Calculated properties

* ordered In0.125Ga0.125Al0.75P0.5As0.5 (Imm2): hybrid DFT (HSE06) mixing enthalpy with respect to Amm2 InAl3P2As2 and Amm2 GaAl3P2As2 2.257 meV/atom
* Al2Si2O7 (C2/m): hybrid DFT (HSE06) calculated bandgap energy 7.35 eV
* K2MnGeF6 (R-3): PBEsol+U harmonic average of the effective mass of holes over crystal directions 0.751 m_0, maximum local spin moment 4.630 μ_B
* TlPbI3 (Cmcm): DFT (r2SCAN) lattice constant a 4.663 angstrom, unit-cell parameter b 15.29 angstrom, cell parameter along the c axis 11.89 angstrom; vs expt.: a = 4.622, b = 14.871, c = 11.814 Å (295 K, powder X-ray diffraction, on the paper's own axes)